First-principles data

Mg2InGa (P4/mmm), substitutional Zn impurity at the In site (ZnIn), 8.33% Zn | PBEsol (remark: doubtful) | density of states within about 0.4 eV of the Fermi level 0.352 states/eV per atom
strontium trisulfide, (100) film, about 13 Å thick, with Se for the outermost S | HSE06 | ionization potential 5.98 eV
Cd3ZnS3Te (R3m) | PBEsol (remark: without LO-TO splitting) | highest zone-center phonon frequency 275 cm⁻¹
titanium trialuminide (I4/mmm), substitutional La impurity at the Ti site (LaTi) (site 2 of 2), 12.5% La | HSE06 | density of states within about 0.4 eV of the Fermi level 0.292 states/eV per atom
RhPt4 (R-3m), (10-11) surface, 9.5 Å film | HSE06 | calculated band gap 0.00 eV
Ag4TeO4S (P2_13), substitutional As impurity at the S site (AsS), 1 in 4 | HSE06 (remark: doubtful: the cell isn't fully relaxed) | calculated widest gap near the Fermi level 1.230 eV | calculated gap between filled and empty levels 0.000 eV
CoIrF6 (R-3), substitutional Fe impurity at the Co site (FeCo), 1 in 4 | BEEF-vdW | density of states within about 0.4 eV of the Fermi level 0.696 states/eV per atom | spin polarisation near the Fermi level -50.89 % | net spin moment of the cell 16.99 μB | largest spin moment on one atom 3.999 μB
LiYbPb (P-6m2) | MACE-MPA-0 (machine-learned potential) | volume 26.3 Å³ per atom [observed: volume 25.42 Å³/atom (293 K, diffraction)]
Zn3Al2Te6 (R3), neutral Zn interstitial (Zn_i), 33-atom cell | r2SCAN | largest shift of a host atom 0.808 Å
Ti2MoCo (P4/mmm) | MS-PBEl | calculated band gap 0.00 eV
Co3Ni5 (P2/m) | HSE06 | density of states within about 0.4 eV of the Fermi level 0.314 states/eV per atom | spin polarisation near the Fermi level -32.28 % | largest spin moment on one atom 2.105 μB
VAu8 (001) surface (I4/mmm), 8.0 Å film | HSE06 (remark: not the ground state) | density of states within about 0.2 eV of the Fermi level 0.318 states/eV per atom | spin polarisation near the Fermi level -0.47 % | largest spin moment on one atom 2.785 μB